Calculated properties

Calculations on hexagonal Ge2Bi2Te5 with rVV10 yield a formation energy of -0.17 eV/atom. Measurements on it find a formation enthalpy of -210 kJ/mol (powder, 298 K, EMF of concentration cells).
Calculations on BaZnAsH (#156) with AM05 yield a formation energy of -0.76 eV/atom.
Calculations on TiIrFeGe (#119) with PET-OMat-S (machine-learned potential) yield a formation energy of -0.51 eV/atom.
With DFT-PBEsol, we obtain for Ba3RaPd2O6 (#5) a formation energy of -2.01 eV/atom.